According to PBEsol, Zr₃Si₃N₈ in #174 (with the lattice vectors of Ge₃Si₃N₈) (remark: doubtful) has a mean high-frequency relative permittivity of 6.998 and a long-wavelength index of refraction (isotropic average) of 2.645.
According to r2SCAN, Cu₂CdZnO₄ in #123 has a volume per atom of 10.5 Å^3/atom.
According to PBE+U, Cs2Co3TiF12 in C2/m has a volume per atom of 16.8 Å^3/atom.
When unstrained TiO2 (anatase, I41/amd) is measured, the electron mass is 1 m_e (single crystal). At the PBEsol level, brookite titanium(IV) oxide in #61 (ε_biax = +0.8% in the (010) plane) shows an electron band mass of 1.34 m_e.
According to PBEsol, Ga₃Al₃As₅Sb in #156 (ε_biax = +1% in the (0001) plane) has a volume per atom of 24.1 Å^3/atom.
According to HSE06, ZrSSe in P3m1 (+2.4% uniaxial strain along [11-20]) has a theoretical minimum direct band gap of 1.822 eV.
At the PBE level, magnesium tin nitride in #156 (ε_biax = -2% in the (0001) plane) shows a strain energy of 9.704 meV per atom and a mean in-plane stress (negative in compression) of -5.445 GPa.
According to PBE, Sc₄HgPb in #187 has a volume per atom of 23.3 Å^3/atom.
According to PBEsol, LiBiO3 in R-3c (at 5 GPa) has an electron band mass of 0.54 m_e.
Experiment gives unstrained WB (I41/amd) a volume of 10.27 Å³/atom (diffraction). At the r2SCAN level, beta-tungsten monoboride (uniaxially strained by -1.5% along [001]) shows a volume per atom of 10.3 Å^3/atom.
According to LDA, MgSc₄CdAl₂ in #166 has an electronic density of states near the Fermi level (within about 0.2 eV) of 0.721 states/eV per atom, a GH of 46.02 GPa, an E_Hill of 115.6 GPa, a C11 of 166.3 GPa, a C12 of 45.57 GPa and a C13 of 25.04 GPa.
At the rSCAN level, GaTaC₂ in #186 shows an electron band mass of 0.40 m_e.